formula  symmetry  case  method  remark  result  lab value
SrCaY4O8  F-43m, #216  -1.6% biaxial strain in the (001) plane  HSE06+BSE  -  refractive index at λ = 589 nm from the Bethe–Salpeter equation 1.987  -
AgMnTiS4  Imma, #74  -  r2SCAN  -  distance from Mn to its farthest first-shell neighbor 2.626 angstrom  -
VBSbO  P4/nmm, #129  -  r2SCAN  -  computed bandgap 0.00 eV  -
LiSeAsS  Cm, #8  -  GAM  doubtful  directionally averaged hole effective mass (harmonic mean) 0.174 m_0  -
BaCaAg2As2  P-3m1, #164  -1.5% uniaxial strain along [11-20]  evGW0@r2SCAN  doubtful  computed minimum direct band gap 0.298 eV  -
Ba3GeO  Pm-3m  -  MACE-MPA-0 (machine-learned potential)  -  atomic volume 31.4 A^3/atom  -
KGaSnS4  I-4, #82  -  PBEsol+D3(BJ)  -  me* 0.43 m_0  -
Bi2Te3O10  C2/c  -2.25% biaxial strain in the (001) plane  r2SCAN  -  atomic volume 15.7 A^3/atom  -
SO2  Aea2, #41  +1.6% uniaxial strain along [100]  r2SCAN+D3(BJ)  -  strong-absorption edge at α = 10 × 10⁴ cm⁻¹ 3.823 eV; reflectivity at 589 nm 7.854 %; optical constant n at 589 nm 1.779; k at 589 nm 0.000; optical constant n at 193 nm 1.192; k at 193 nm 0.056  SO2 (Aea2): refractive index 1.48 (film, at 670 nm, 85 K, two-angle laser interferometry)
Ti3AlC2  P6_3/mmc, #194  -1% biaxial strain in the (11-20) plane  r2SCAN  -  strain perpendicular to the (11-20) plane 0.421 %  -
TaFeGa5  P4/mmm  -  SOGGA  -  reflectivity at 589 nm 52.67 %; optical constant n at 589 nm 3.298; k at 589 nm 3.066; optical constant n at 193 nm 1.382; k at 193 nm 3.140  -
In5GaN5As  Cm  -1% biaxial strain in the (001) plane  PET-MAD-S 1.6 (machine-learned potential)  -  E(ε) − E(0) 1.905 meV/atom; average in-plane stress (tensile positive) -1.887 GPa  -
Hf3Pt  Pm-3n, #223  -  HSE06  -  formation enthalpy -0.58 eV per atom  -
VCoGe  P6_3mc, #186  -  PBEsol  -  isotropic aggregate VS 3.187 km s⁻¹; ΘD (elastic) 455.1 K  -
Mn6C2O  Cmmm, #65  -  HSE06  -  computed bandgap 0.00 eV  -
stannite-type Cu2HgGeS4  -  -  r2SCAN  -  atomic volume 19.9 A^3/atom  volume 19.84 Å³/atom (diffraction)